First-principles data

optB86b-vdW predicts that FeAl (space group Pm-3m) has a local spin moment on Fe of 0.70 μ_B. Experimentally, FeAl (Pm-3m) has an ordered moment of 0 μB (for Fe). vdW-DF-cx predicts that Ca4GdO(BO3)3 (space group #8) has a lattice parameter along the a axis of 8.062 angstrom, a lattice constant b of 15.980 angstrom, a cell parameter along the c axis of 3.538 angstrom and a ∠(a, c) of 101.17 °. As measured, it has a = 8.105, b = 16.032, c = 3.56 Å (295 K, powder XRD, on the paper's own axes). GGA-PBE predicts that beta-K2SO4 (remark: without LO-TO splitting) has an ω_max(Γ) of 1116 cm⁻¹. Experiment gives it a highest zone-centre phonon of 1146 cm⁻¹ (powder, Raman). r²SCAN predicts that LiH (space group #225) has a polycrystalline shear modulus G of 44.4 GPa, an E_iso of 94.4 GPa, an orientation-averaged Poisson's ratio of 0.0644, a C11 of 83.3 GPa, a C12 of 12.6 GPa and a C13 of 12.6 GPa. In the lab, LiH (Fm-3m) shows a shear modulus of 35.6 GPa (polycrystal, 298 K, 7Li isotope, ultrasound), a Young's modulus of 79.3 GPa (polycrystal, 298 K, 7Li isotope, Voigt average of single-crystal constants, ultrasound), a Poisson's ratio of 0.08 (polycrystal, 298 K, 7Li isotope, ultrasound), a C11 of 67.5 GPa (NaCl type, single crystal, 298 K, 7Li isotope, ultrasonic) and a C12 of 15.4 GPa (single crystal, 298 K, 7Li isotope, adiabatic). GGA-PBE predicts that stannite Cu2ZnGeSe4 (space group #121) has a lattice parameter along the a axis of 5.656 angstrom and a cell parameter along the c axis of 11.296 angstrom. When Cu2ZnGeSe4 (I-42m) is measured, a = 5.61, c = 11.047 Å (stannite, 300 K). B3LYP gives zero-dimensional perovskite Cs4PbBr6 (space group #167) (remark: the highest of several in any direction) a longitudinal optical phonon frequency at the Γ point of 117 cm⁻¹. HSE06+D3 gives baryte (BaSO4) a calculated bandgap of 8.32 eV. r²SCAN0 gives NaSmP2S6 (space group #14) a heat of formation of -1.17 eV per atom.